Computed values

Calculations on CoGa3 (P4_2/mnm, tetragonal) with HSE yield an energy of formation of -0.2 eV/atom. Measurements on it find a formation enthalpy of -118 kJ/mol (give or take 0.023, by high-temperature direct synthesis calorimetry).
With PET-OMat-S (machine-learned potential), we obtain for MgScSi6 (P4/mmm, tetragonal) an energy of formation of 0.1 eV/atom.
With LDA, we obtain for Hf2FeCo3 (P6_3/mmc, hexagonal) (remark: doubtful) an energy of formation of -0.4 eV/atom.
Calculations on V2Rh3Pt (Cmmm, orthorhombic) with r²SCAN yield an energy of formation of -0.5 eV/atom.
With MACE-MPA-0 (machine-learned potential), we obtain for Sr2Si3O8 (C2/m, monoclinic) an energy of formation of -2.9 eV/atom.
With TM, we obtain for W2Co3Ag3 (Amm2, orthorhombic) (remark: doubtful: it includes the strain energy of another functional's geometry) an energy of formation of 0.6 eV/atom.
Calculations on Rb2KNaCu2Sb2 (Pm) with GGA-PBEsol (remark: doubtful: it relaxed to a cell whose proportions differ from the given one's by over 8%) yield an energy of formation of -0.2 eV/atom.
Calculations on Pd5P (C2/m, monoclinic) with mBEEF (remark: doubtful: it includes the strain energy of another functional's geometry) yield an energy of formation of -0.3 eV/atom.
With GGA-PBEsol, we obtain for Sc2ZrIn (P4/mmm, tetragonal) an energy of formation of -0.3 eV/atom.
With r²SCAN, we obtain for Zr6VSb2 (P-62m, hexagonal) an energy of formation of -0.5 eV/atom.
With mBEEF, we obtain for W6SeS3 (Amm2) (remark: doubtful: it includes the strain energy of another functional's geometry) an energy of formation of 0.1 eV/atom.
With GGA-PBEsol, we obtain for strontium zirconate (SrZrO3) (R-3c, rhombohedral) an energy of formation of -3.4 eV/atom. Experiment gives SrZrO3 (Pnma) a formation enthalpy of -1767.3 kJ/mol (298 K).